First-principles data

| compound | symmetry | case | method | remark | result | experiment |
|---|---|---|---|---|---|---|
| monoclinic PtTi2Se6 | C2/m, no. 12 | at 1.5 GPa | r2SCAN+D3(BJ) | - | calculated band gap E_g 0.00 eV | - |
| Mg2MnCl6 | C2/m | spins alternating (010) planes | rMS-RPBEl | - | calculated band gap E_g 2.92 eV | - |
| hexagonal WFeP2 | P-6m2, no. 187 | - | MACE-MPA-0 (machine-learned potential) | - | enthalpy of formation -0.42 eV atom⁻¹ | - |
| Cd5MgSTe5 | Pmm2 | - | GGA-PBEsol | - | strong optical absorption onset E_onset at 10 μm⁻¹ 2.269 eV; R at 589 nm 28.08 %; index of refraction at 589 nm 3.213; k (589 nm) 0.345; index of refraction at 193 nm 1.350; k (193 nm) 2.227 | - |
| hexagonal ZrMgTe2 | P6_3/mmc, no. 194 | - | MACE-MPA-0+D3(BJ) (machine-learned potential) | - | lowest zone-center optical phonon frequency (negative if imaginary) 53.99 1/cm | - |
| rhombohedral In2AgSn2Co3 | R3m, no. 160 | on the lattice of Co3Ni2AgIn2 | BEEF-vdW | - | magnetic moment 0.12 μ_B/atom | - |
| hexagonal Ni3Ru3Mo2 | P-6m2, no. 187 | - | r2SCAN-L | - | DOS within ~0.2 eV of E_F 0.814 states/eV per atom | - |
| orthorhombic GeSc2S4 | Cmme, no. 67 | - | DFT-LDA | doubtful | orientationally averaged effective hole mass (harmonic average) 0.295 mₑ | - |
| Mo3Co3Ag2 | Pmm2 | - | r²SCAN | doubtful | volume per atom 14.4 Å³ per atom | - |
| cubic ZnIrCrTi | F-43m, no. 216 | spins up-up-down-down | OFR2 | - | magnetic moment 0.00 μ_B/atom | - |
| tetragonal Pd3Ni3Ta2Mg4 | P4/mmm, no. 123 | - | r²SCAN | - | DOS within ~0.4 eV of E_F 0.513 states/eV per atom | - |
| hexagonal AlHf4C3 | P6_3/mmc, no. 194 | -0.5% biaxial strain in the (11-20) plane | GGA-PBEsol | - | volume per atom 14.3 Å³ per atom | - |
| orthorhombic Zn2CdSTe2 | C222, no. 21 | - | GGA-PBEsol | without LO-TO splitting | ω_max(Γ) 247 1/cm | - |
| tetragonal InAsS4 | I-4, no. 82 | - | SCAN+rVV10 | - | CBM effective mass 0.83 mₑ | - |
| rhombohedral Sc2AsSb | R-3m, no. 166 | -0.75% biaxial strain in the (10-10) plane | PET-OMAD-S (machine-learned potential) | - | volume per atom 21.8 Å³ per atom | - |
| Re5Si | Cmmm | - | MS-B86bl | - | DOS within ~0.2 eV of E_F 0.992 states/eV per atom | - |
| monoclinic La3B2C2O2 | C2/m, no. 12 | - | HSE | - | calculated band gap E_g 0.00 eV | - |
| trigonal Bi2SrO6 | P-31m, no. 162 | - | r²SCAN | - | volume per atom 16.1 Å³ per atom | volume = 15.77 Å³/atom (diffraction) |
| monoclinic LiSeAsS | Cm, no. 8 | -1% biaxial strain in the (100) plane | GGA-PBEsol | - | median photon energy of the optical transitions 1.043 eV | - |
| monoclinic Pd2Pt3Fe2 | C2/m, no. 12 | - | HSE | - | DOS within ~0.2 eV of E_F 0.531 states/eV per atom; spin polarization ratio near the Fermi energy -42.38 %; highest spin moment of any atom 3.617 Bohr magnetons | - |
| Ti2Fe2Rh2SiAl | P-4m2 | on the lattice of Ti2Fe2Rh2GaAl | GGA-PBEsol | - | shear sound speed (polycrystalline) 3.026 km s⁻¹; elastic-constant Debye temperature T_D 432.7 K | - |
| tetragonal Al2PtZn2IrMn2 | P-4m2, no. 115 | - | r²SCAN | - | DOS within ~0.2 eV of E_F 0.344 states/eV per atom; spin polarization ratio near the Fermi energy -9.93 %; highest spin moment of any atom 3.767 Bohr magnetons | - |
| Sc3TiO | Pm-3m | on the lattice of Sc3SnO | HSE | - | magnetic moment 0.65 μ_B/atom | - |
| hexagonal Cu2ZrSi | P6_3/mmc, no. 194 | - | MACE-MPA-0 (machine-learned potential) | - | volume per atom 14.8 Å³ per atom | - |
| rhombohedral zinc silicon nitride (ZnSiN2) | R3m, no. 160 | - | HSE | - | calculated direct band gap 1.982 eV | - |
| Ca2Al2S5 | P-3m1 | - | HLE16 | - | direction-averaged optical dielectric constant 3.992; directionally averaged long-wavelength refractive index 1.998; extraordinary minus ordinary refractive index -0.074 | - |
| Sr3Li4Si2 | C2/m | - | GGA-PBEsol | - | enthalpy of formation -0.20 eV atom⁻¹ | - |
| tetragonal WTaB | P4/mbm, no. 127 | - | r²SCAN | - | compression modulus 294 GPa | - |
| monoclinic Ni2FePt2Si2 | C2/m, no. 12 | spins up-up-down | GGA-PBEsol | - | magnetic moment 0.10 μ_B/atom | - |
| orthorhombic AlZr3N | Cmcm, no. 63 | +1.6% biaxial strain in the (010) plane | TM | - | DOS within ~0.2 eV of E_F 0.558 states/eV per atom | - |
| Li2ReBr6 | P-31m | - | rVV10 | not the ground state | volume per atom 25.8 Å³ per atom | - |
| trigonal Ga2InTeSe2 | P3m1, no. 156 | at 1 GPa | M06-HF | - | calculated direct band gap 5.446 eV | - |